## In5Al2PAs6 [Imm2]
PET-OMat-S+D3(BJ) (machine-learned potential) results
remark: without LO-TO splitting
top zone-centre optical mode: 357 cm-1

## AlGaCu$_2$Se$_4$ [I-4, #82]
PET-OMat-S+D3(BJ) (machine-learned potential) results
ΔE$_f$: -0.50 eV atom⁻¹

## hexagonal WC [P-6m2]
r²SCAN results
ρλ along the c-axis: 29.85 10⁻¹⁶ Ω m²

## GaIn$_4$AlTe$_3$Se$_3$, two-dimensional (2D) nanosheet, -1.5% in-plane biaxial strain
PET-OMat-S (machine-learned potential) results
strain energy per atom: 3.450 meV per atom
mean in-plane 2D stress (positive = tensile): -1.014 N/m

## Hf$_2$Mg$_3$O$_7$ [Cmc2$_1$, #36]
r²SCAN results
remark: doubtful: it includes the strain energy of another functional's geometry
ΔE$_f$: -3.38 eV atom⁻¹

## emplectite BiCuS$_2$
PBE results
lattice parameter a: 6.295 Å
b-axis length: 3.956 Å
unit cell dimension c: 14.48 Å
density: 6.200 g/cm^3
mean nearest-neighbour distance: 2.389 Å
minimum distance from Bi to its nearest neighbors: 2.602 Å
experimental value: a = 6.134, b = 3.911, c = 14.548 Å (diffraction, on the paper's own axes), density 6.38 g/cm³ (emplectite, 298 K)

## Cu$_3$Co [Cmmm, #65], (001) plane strained biaxially by +3%
PET-OMat-S (machine-learned potential) results
volume: 12.0 A^3/atom

## Al$_2$CuIr [P4/mmm, #123]
PET-OMat-S (machine-learned potential) results
remark: without LO-TO splitting
top zone-centre optical mode: 370 cm-1

## ordered Ga$_{0.125}$Al$_{0.875}$P [Pm, #6]
PET-MAD-S 1.6 (machine-learned potential) results
ΔE$_f$: -0.70 eV atom⁻¹

## Re2SSe3 [P3m1]
PET-OMat-S (machine-learned potential) results
remark: doubtful: it includes the strain energy of another functional's geometry
ΔE$_f$: -0.12 eV atom⁻¹

## InGaAl2N4 [P3m1], +2% uniaxial strain along [0001]
PBE results
remark: without LO-TO splitting
top zone-centre optical mode: 763 cm-1

## Zn$_3$HgS$_2$Se$_2$ [Cm, #8], uniaxially strained by +0.75% along [100]
r²SCAN results
volume: 22.7 A^3/atom

## NiPt$_5$Ge$_3$Si [Amm2, #38]
r²SCAN results
average DOS within approximately ±0.2 eV of the Fermi level: 0.386 states/eV per atom

## ordered Ta$_{0.5}$Nb$_{0.5}$C [R-3m, #166]
PBEsol results
average DOS within approximately ±0.2 eV of the Fermi level: 0.365 states/eV per atom

## Li$_8$GeO$_6$ [P6$_3$cm, #185], uniaxially strained by +4.5% along [1-100]
PET-OMAD-S (machine-learned potential) results
strain energy per atom: 6.611 meV per atom
tension-positive uniaxial stress: 4.918 GPa

## Sn$_2$NiPd [Pmc2$_1$, #26], uniaxially strained by -1.5% along [010]
PBEsol results
lattice parameter a: 3.858 Å
b-axis length: 6.126 Å
unit cell dimension c: 5.966 Å
density: 9.482 g/cm^3
mean nearest-neighbour distance: 2.576 Å
minimum distance from Sn to its nearest neighbors: 2.550 Å

## BaNiF4 [Cmc21], +0.75% uniaxial strain along [100]
PBEsol results
largest single-site spin moment (m$_{max}$): 1.682 μ_B
strain energy per atom: 0.211 meV per atom
tension-positive uniaxial stress: 0.736 GPa
experimental value: unstrained BaNiF4 (orthorhombic, Cmc21): ordered moment 1.96 μB (for Ni, 4.2 K)

## Ta2SiSe2, sheet
LDA results
average DOS within approximately ±0.2 eV of the Fermi level: 0.335 states/eV per atom

## Mg4ZnO5 [I4/m]
PBEsol results
remark: doubtful
hole eff. mass (directional harmonic avg.): 2.381 m_0

## ordered Ga$_{1.5}$Al$_{0.5}$O$_3$ [R3, #146], (0001) plane strained biaxially by +1.5%
LDA results
effective mass of electrons: 0.24 m_0

## LaAsTe [Pnma, #62], (001)-plane biaxial strain: +3.6%, cell clamped out of plane
r²SCAN results
mean nearest-neighbour distance: 3.060 Å
minimum distance from La to its nearest neighbors: 3.175 Å
longest center-to-vertex distance in the La coordination polyhedron: 3.412 Å

## HfSSe [P3m1, #156]
LDA results
G$_{VRH}$: 32.01 GPa
Hill-averaged Young's modulus: 77.46 GPa
elastic modulus C$_{11}$: 143.1 GPa
elastic modulus C$_{12}$: 28.78 GPa
elastic modulus C$_{13}$: 11.77 GPa

## Zr$_3$Se$_4$Te$_2$ [P-3m1, #164]
PBE+D3(BJ) results
density: 6.145 g/cm^3
mean nearest-neighbour distance: 2.748 Å
lattice parameter a: 3.760 Å
average nearest-neighbor distance at the 6-coordinate Zr site: 2.749 Å

## ordered Sc$_{0.5}$Ga$_{0.5}$N [R-3m, #166], lattice parameters set to ScInN$_2$ values
PBEsol results
calculated minimum vertical band gap: 1.127 eV